{"formula": "wurtzite gallium arsenide", "expt.": "GaAs (P63mc): highest zone-centre phonon = 267 cm⁻¹ (nanostructure, Raman scattering at room temperature)", "xc": "PET-MAD-S 1.6 (machine-learned potential)", "remark": "without LO-TO splitting", "highest phonon wavenumber at q = 0 (without LO–TO splitting) [cm⁻¹]": 260}
{"formula": "palladium platinum silver sulfide (PdPtAgS3)", "sg": "C2/m", "xc": "r2SCAN+SOC", "orientationally averaged effective hole mass (harmonic average) [m0]": 0.661, "energy relative to the composition-weighted average of Pd2AgS3 and Pt2AgS3 in their P-3m1 forms [meV/atom]": -9.600}
{"formula": "CsGeFBr2", "sg": "P2_1/m", "xc": "vdW-DF2", "m_e* [m0]": 0.66}
{"formula": "Al2NP", "sg": "Pmc2_1", "case": "at p = 4 GPa", "xc": "PET-OMAD-S (machine-learned potential)", "V/N [Å^3/atom]": 14.3}
{"formula": "Ge6SiC", "sg": "R3m", "case": "-0.5% axial strain in the [0001] direction", "xc": "HSE06", "computed bandgap energy [eV]": 0.00}
{"formula": "Pb4SnSe2Te3", "sg": "R3m", "case": "-4.5% biaxial strain in the (0001) plane", "xc": "HSEsol+SOC", "V/N [Å^3/atom]": 29.2}
{"formula": "Ga2S2Te", "sg": "Cc", "case": "+1.5% uniaxial strain along [100]", "xc": "GW (G0W0@PBEsol)", "computed bandgap energy [eV]": 2.78}
{"formula": "Zr-Co-Ni compound Zr2CoNi", "sg": "P2_1/m", "case": "(001) plane strained biaxially by +1%", "xc": "MACE-MPA-0 (machine-learned potential)", "strain energy [meV/atom]": 1.275, "average in-plane stress (tensile positive) [GPa]": 1.205}
{"formula": "Cu-Zn-Ga compound CuZn2Ga", "sg": "P6_3/mmc", "case": "lattice fixed to that of RhZn2Ga", "xc": "HSE06", "density of electronic states g(E) within roughly 0.2 eV on either side of the Fermi level [states/eV per atom]": 0.289}
{"formula": "Ti-Ta-Nb-Rh compound TiTaNbRh", "sg": "F-43m", "xc": "MVS", "density of electronic states g(E) within roughly 0.2 eV on either side of the Fermi level [states/eV per atom]": 0.933}
{"formula": "Mo3Mn3Ir3Si2Ge", "sg": "Imm2", "xc": "SOGGA", "remark": "doubtful", "magnetic moment [μB per atom]": 0.54}
{"formula": "CdMg2S2O", "sg": "Cm", "xc": "r2SCAN", "remark": "doubtful", "mean high-frequency relative permittivity": 4.368, "polarization-averaged long-wavelength refractive index": 2.090}
{"formula": "B2S3", "sg": "Cmc21", "case": "+1% uniaxial strain along [100], other dimensions held", "xc": "r2SCAN+D3(BJ)", "computed direct gap E_g,dir [eV]": 2.386}
{"formula": "Ag2AuTlTiSe4", "sg": "P-42m", "xc": "HSE06", "computed direct gap E_g,dir [eV]": 2.449}
{"formula": "boron monoselenide (BSe)", "sg": "R-3m", "xc": "PBEsol+D3", "V/N [Å^3/atom]": 15.6}
{"formula": "Rb2KI3", "sg": "P-3m1", "xc": "r2SCAN", "V/N [Å^3/atom]": 48.6}
{"formula": "lead bismuth vanadium oxide (PbBiVO5)", "sg": "P-1", "case": "at p = 5 GPa", "xc": "PBEsol", "V/N [Å^3/atom]": 14.0}
{"formula": "chalcopyrite BeGeN2", "case": "(100) plane strained biaxially by +0.8%", "xc": "r2SCAN", "strain energy [meV/atom]": 1.226, "average in-plane stress (tensile positive) [GPa]": 2.858}
{"formula": "BaLu2ZnSe5", "sg": "I4/mcm", "xc": "PET-MAD-S 1.6 (machine-learned potential)", "V/N [Å^3/atom]": 24.3}
{"formula": "calcium copper gold nitride (Ca2CuAuN)", "sg": "P4/mmm", "xc": "HSE06", "lowest ω_opt(Γ) (< 0 if imaginary) [cm⁻¹]": 59.18}
{"formula": "NbIrSi", "sg": "F-43m", "xc": "PET-OMAD-S (machine-learned potential)", "bulk modulus B [GPa]": 178}
{"formula": "tungsten aluminum nitride (W5AlN6)", "sg": "P3m1", "xc": "PBEsol", "V/N [Å^3/atom]": 11.4}
{"formula": "ruthenium copper nickel phosphide (Ru4Cu3NiP4)", "sg": "P-43m", "xc": "r2SCAN+rVV10", "V/N [Å^3/atom]": 13.2}
{"formula": "Y2Sc2Si2N", "sg": "I4/mmm", "xc": "LDA", "V/N [Å^3/atom]": 18.6}
{"formula": "Ba2CaZn3O3S3", "sg": "R3", "xc": "DD-r2SCANH", "computed bandgap energy [eV]": 4.45}
{"formula": "Nb-Zn-Pt compound Nb3ZnPt4", "sg": "I4/mmm", "xc": "PBEsol", "polycrystalline P-wave velocity [km s⁻¹]": 5.047, "speed of sound (shear waves, polycrystal) [km s⁻¹]": 2.659, "Debye temperature (elastic) [K]": 354.6}
{"formula": "VPt", "sg": "P4/mmm", "case": "-2% biaxial strain in the (001) plane", "xc": "HSE06", "remark": "without LO-TO splitting", "highest phonon wavenumber at q = 0 (without LO–TO splitting) [cm⁻¹]": 244}
{"formula": "barium hexafluorostannate (BaSnF6)", "sg": "R-3m", "case": "+2% uniaxial deformation along [11-20], cell otherwise fixed", "xc": "r2SCAN+SOC", "strain energy [meV/atom]": 1.672, "σ (uniaxial, tension positive) [GPa]": 1.687}
{"formula": "YInGe2O7", "sg": "C2", "case": "(001) plane strained biaxially by +1%", "xc": "LDA", "computed direct gap E_g,dir [eV]": 2.816}
{"formula": "Ag2HgSnSTe3", "sg": "Cm", "case": "at p = 6 GPa", "xc": "PBEsol", "remark": "without LO-TO splitting", "highest phonon wavenumber at q = 0 (without LO–TO splitting) [cm⁻¹]": 339}
{"formula": "Hf-Ru-Rh compound Hf2RuRh", "sg": "Fm-3m", "xc": "LDA", "density of electronic states g(E) within roughly 0.2 eV on either side of the Fermi level [states/eV per atom]": 0.796, "average electron speed at the Fermi level [10⁵ m/s]": 4.055}
{"formula": "Pb4SbBiO", "sg": "I4mm", "xc": "PBEsol", "remark": "without LO-TO splitting", "highest phonon wavenumber at q = 0 (without LO–TO splitting) [cm⁻¹]": 278}